Nb3N2 (R-3c) by MACE-MPA-0 (machine-learned potential) => formation energy per atom -1.01 eV/atom
W4VN5 (P-6m2) by MACE-MPA-0 (machine-learned potential) => formation energy per atom -0.41 eV/atom
Ta3AgAu2 (C2/m) by RPA@r²SCAN (remark: doubtful: it includes the strain energy of another functional's geometry) => formation energy per atom 0.11 eV/atom
vacancy-ordered double perovskite Rb2SnCl6 (Fm-3m) by r²SCAN+SOC => formation energy per atom -1.76 eV/atom [observed: formation enthalpy -1529 kJ/mol (powder, 298 K, solution calorimetry)]
rubidium iodate (RbIO3) (Pmn21) by DFT-PBEsol => formation energy per atom -1.07 eV/atom
Ti2TaAl5 (Pmm2) by DFT-PBEsol => formation energy per atom -0.36 eV/atom
HgPbF6 (R-3) by PET-MAD-S 1.6 (machine-learned potential) => formation energy per atom -1.92 eV/atom
VTi2Se4Te2 (C2/m) by rVV10 => formation energy per atom -0.78 eV/atom
Cs2ThBr2Cl3I (Fmm2) by MACE-MPA-0 (machine-learned potential) => formation energy per atom -2.09 eV/atom
NbNiCuAl (P63mc) by r²SCAN+rVV10 => formation energy per atom -0.30 eV/atom
B19 VPt by DFT (LDA) => formation energy per atom -0.59 eV/atom
TiMo2 (Fd-3m) by SevenNet-l3i5 (machine-learned potential) => formation energy per atom -0.06 eV/atom
InSnI2Br (Cm) by PET-MAD-S 1.6 (machine-learned potential) => formation energy per atom -0.73 eV/atom
NbV3Au2 (P-1) by SevenNet-l3i5 (machine-learned potential) => formation energy per atom -0.07 eV/atom
InNbO4 (C2/m) by DFT (LDA) (remark: doubtful: it includes the strain energy of another functional's geometry) => formation energy per atom -2.48 eV/atom
RaAuTeF (P4/nmm) by DFT (r2SCAN) => formation energy per atom -2.01 eV/atom